1. lithium platinum oxide Li₈PtO₆ (No. 148), at 2.5 GPa: GGA-PBEsol (remark: without LO-TO splitting) highest Γ-point phonon frequency 683 cm⁻¹
2. Lu₂CuGa₈ intermetallic (No. 123): r²SCAN (remark: without LO-TO splitting) highest Γ-point phonon frequency 224 cm⁻¹
3. Hg₅S₃Se₂ (No. 160): Stillinger-Weber (force field) (remark: without LO-TO splitting) highest Γ-point phonon frequency 343 cm⁻¹
4. α′-InAg₃: GGA-PBEsol (remark: without LO-TO splitting) highest Γ-point phonon frequency 158 cm⁻¹
5. hcp Rh (No. 194): DFT-LDA (remark: without LO-TO splitting) highest Γ-point phonon frequency 258 cm⁻¹
6. γ-AlH₃: GGA-PBEsol (remark: without LO-TO splitting) highest Γ-point phonon frequency 2024 cm⁻¹
7. strontium cerium oxide SrCeO₃ (No. 156), ε_biax = -4.5% in the (0001) plane: GGA-PBE (remark: without LO-TO splitting) highest Γ-point phonon frequency 498 cm⁻¹
8. B₂NP (No. 160): GFN1-xTB (tight binding) (remark: without LO-TO splitting) highest Γ-point phonon frequency 953 cm⁻¹
9. Fe₅Co₂Ni₃ intermetallic (No. 123): MACE-MPA-0 (machine-learned potential) (remark: without LO-TO splitting) highest Γ-point phonon frequency 237 cm⁻¹
10. Li2TaNbO6 (Pmm2): SevenNet-l3i5 (machine-learned potential) (remark: without LO-TO splitting) highest Γ-point phonon frequency 849 cm⁻¹
11. GeS, sheet: DFT-LDA (remark: without LO-TO splitting) highest Γ-point phonon frequency 341 cm⁻¹
12. Ge₂Si (No. 119), (001) in-plane biaxial strain of +2%, no out-of-plane cell relaxation: Tersoff (force field) (remark: without LO-TO splitting) highest Γ-point phonon frequency 423 cm⁻¹
13. TaNbP2 (Imm2), -0.5% uniaxial strain along [010]: MACE-MPA-0 (machine-learned potential) (remark: without LO-TO splitting) highest Γ-point phonon frequency 311 cm⁻¹
14. hafnium zirconium oxide HfZrO₄ (No. 115), ε_biax = +2.4% in the (001) plane: MACE-MPA-0+D3(BJ) (machine-learned potential) (remark: without LO-TO splitting) highest Γ-point phonon frequency 619 cm⁻¹
15. HgZnSeTe (P3m1), +1.5% biaxial strain in the (11-20) plane: GGA-PBEsol (remark: without LO-TO splitting) highest Γ-point phonon frequency 197 cm⁻¹
16. sodium cadmium antimonide NaCdSb (No. 62): MACE-MPA-0 (machine-learned potential) (remark: without LO-TO splitting) highest Γ-point phonon frequency 137 cm⁻¹
17. VCrRu2N4 (P3m1): SevenNet-l3i5 (machine-learned potential) (remark: doubtful: it relaxed to a cell whose proportions differ from the given one's by over 8%; without LO-TO splitting) highest Γ-point phonon frequency 788 cm⁻¹
18. WMo₂ intermetallic (No. 164), ε_biax = -1% in the (0001) plane: GGA-PBEsol (remark: without LO-TO splitting) highest Γ-point phonon frequency 250 cm⁻¹
19. In2AlP2Sb (I-4m2), -0.75% biaxial strain in the (001) plane: r²SCAN (remark: without LO-TO splitting) highest Γ-point phonon frequency 384 cm⁻¹
20. indium gallium nitride In₃Ga₂N₅ (No. 8): GFN1-xTB (tight binding) (remark: without LO-TO splitting) highest Γ-point phonon frequency 475 cm⁻¹
21. rutile TiO2 (P42/mnm), +2% uniaxial strain along [001], other dimensions held: MACE-MPA-0 (machine-learned potential) (remark: without LO-TO splitting) highest Γ-point phonon frequency 744 cm⁻¹ [observed: unstrained TiO2 (rutile, P42/mnm): highest zone-centre phonon 826 cm⁻¹ (Raman-active B2g mode)]
22. molybdenum phosphide MoP (No. 109): GGA-PBE (remark: without LO-TO splitting) highest Γ-point phonon frequency 434 cm⁻¹ [observed: MoP (P-6m2): highest zone-centre phonon 409 cm⁻¹ (single crystal, Raman at room temperature)]
23. HfCu intermetallic (No. 8): PET-OMAD-S (machine-learned potential) (remark: without LO-TO splitting) highest Γ-point phonon frequency 224 cm⁻¹
24. GeP, sheet: PET-OMAD-S (machine-learned potential) (remark: without LO-TO splitting) highest Γ-point phonon frequency 368 cm⁻¹